Cu2Pt3K [P6/mmm]
functional: r²SCAN
cell volume per atom: 17.3 Å³/atom

BeLiN [P6_3/mmc]
functional: r²SCAN+rVV10
cell volume per atom: 7.7 Å³/atom
expt.: BeLiN (P21/c): volume = 8.58 Å³/atom (diffraction)

CuPt-ordered In2AsP [R3m]
functional: r²SCAN+rVV10
cell volume per atom: 26.8 Å³/atom

AcHCl2 [P6_3/mmc]
functional: rev-vdW-DF2
cell volume per atom: 24.4 Å³/atom

Mo3LiSe3 [P-3]
functional: r²SCANh
cell volume per atom: 21.2 Å³/atom

TeO2 [P42/mbc]
functional: HSE
cell volume per atom: 16.9 Å³/atom
expt.: TeO2 (P41212): volume = 14.70 Å³/atom (diffraction)

Li2HfI6 [R-3]
functional: r²SCAN+rVV10
cell volume per atom: 33.9 Å³/atom

B2SO6 [P4_32_12]
functional: PBE0
cell volume per atom: 10.6 Å³/atom